Calculated properties

Crystal; Symmetry; System; Functional; Remark; Result; experimental value
Al4NAsSb2; No. 156; same cell size and shape as Ga4NAsSb2; HSE06 hybrid DFT; -; electronic DOS in a window of about ±0.2 eV centered on the Fermi energy 0.103 states/eV per atom; -
Mn2Al; I4/mmm; -; PBEsol+DMFT; -; "largest lasting magnetic moment of any d shell in the paramagnetic regime 0.357 Bohr magnetons; maximum equal-time d-shell moment 2.003 Bohr magnetons; quasiparticle mass enhancement factor m*/mb 1.474"; -
LaNiNb2O7Br; No. 123; -; r2SCAN meta-GGA; -; electronic DOS in a window of about ±0.4 eV centered on the Fermi energy 0.140 states/eV per atom; -
Nb3V; No. 63; -2% axial strain in the [001] direction; DFT (PBEsol); -; volume 16.3 Å^3/atom; -
Ag2CdGeSSe3; No. 38; -; PET-OMAD-S (machine-learned potential); -; "polycrystalline shear wave velocity 1.659 km/s; Debye temperature from elastic wave velocities 191.1 K"; -
Cu6SbVTe8; No. 115; -; r2SCAN meta-GGA; -; formation energy -0.13 eV atom⁻¹; -
L12-ordered Cu3Ag; -; -; HSE06 hybrid DFT; -; "electronic DOS in a window of about ±0.2 eV centered on the Fermi energy 0.280 states/eV per atom; mean carrier speed at the Fermi energy 11.28 10⁵ m/s"; -
ZrCdMg2; No. 123; -; vdW-DF; -; "electronic DOS in a window of about ±0.2 eV centered on the Fermi energy 0.906 states/eV per atom; mean carrier speed at the Fermi energy 3.406 10⁵ m/s"; -
ZrSi7C3Ge5; R3m; -; DFT (PBEsol); -; electronic DOS in a window of about ±0.4 eV centered on the Fermi energy 0.203 states/eV per atom; -
NaVBr6; No. 216; -; HSEsol; -; "E_onset (α = 10 μm⁻¹) 1.596 eV; R at 589 nm 50.00 %; real part of the complex refractive index at 589 nm 1.622; absorption index k at 589 nm 2.470; real part of the complex refractive index at 193 nm 1.076; absorption index k at 193 nm 0.803"; -
LiGaSe2; No. 49; -; r2SCAN+D3(BJ); -; volume 23.2 Å^3/atom; LiGaSe2 (Pna21): volume = 22.98 Å³/atom (diffraction)
Ta5Nb4; No. 69; -2.25% strain along the [010] axis, no transverse cell relaxation; HSE06 hybrid DFT; -; "electronic DOS in a window of about ±0.2 eV centered on the Fermi energy 1.041 states/eV per atom; strain energy per atom 8.717 meV/atom; uniaxial stress (+ tensile, − compressive) -6.782 GPa"; -
MnO; No. 8; -; N12; -; magnetization M 0.00 μB/atom; -
ScPdSb2; No. 129; -; DFT (PBEsol); -; formation energy -0.70 eV atom⁻¹; -
FeCo2Al3; No. 139; -; revTPSS; doubtful: it includes the strain energy of another functional's geometry; formation energy -0.53 eV atom⁻¹; -
CaTlInPbCl6; R3; on the lattice of CaTlInPbBr6; HSE06 hybrid DFT; -; theoretical energy band gap 4.27 eV; -